DFT results

NaTeF5 (Cm) | r2SCAN | cell volume per atom 15 Å^3/atom [experiment: NaTeF5 (Pnma): volume = 15.44 Å³/atom (diffraction)]
LiPt (P63/mmc, #194), (10-12)-oriented surface | PBE | surface energy σ 1.3 J/m²
GaIn3As3Sb strained by +1% | VASP (mBJ) | B_rad 0.109 10⁻¹⁰ cm³/s | log₁₀ C_eeh (direct) -25.93 cm⁶/s | height of the lowest X or L valley 0.562 eV
SiO2: α-quartz with 2 O removed, structure a41e7a | Our DFT code (PBEsol) | energy relative to the starting structure -0.04 eV
Ni3As2S2 (P-3m1) | r2SCAN | density 6.09 g/cc | E_compound − E_competing phases 90 meV/atom | cohesive energy E_c 3.97 eV atom⁻¹ | electronic density of states at the Fermi level N(E_F) 0.34 per eV per atom
LiMgIrH6 (F-43m, #216) | HSE06 | calculated band gap 4.5 eV
LiBe4AlN4 (C2/m) | HSE06 | calculated band gap 5.5 eV
ThPt5 (P6/mmm, #191), (10-10)-oriented surface | r²SCAN+rVV10 | surface energy σ 2.0 J/m²